DFT results

At the DFT (PBE) level, the (001) surface of FeB in Cmcm (5.9 Å film) shows an average nearest-neighbor distance of 1.926 Å, a slab thickness between the outermost nuclei of 4.342 Å and a minimum interatomic distance of 1.774 Å.
According to DFT (PBEsol), hexagonal TaMoC2(11-20) surface in P-6m2 (7.4 Å slab) has a surface energy of 3.31 J m⁻².
According to PBE0@PBE, a sheet of WSSe in Pm (2 layers) has a calculated band gap of 2.42 eV. Experiment gives WSSe (P3m1) an optical gap of 1.9 eV (film, 1 layer, 0 K, photoluminescence).
According to rSCAN, orthorhombic ordered AlP0.5As0.5(100) surface in Pmn2_1 (9.9 Å slab) has a calculated band gap of 1.17 eV.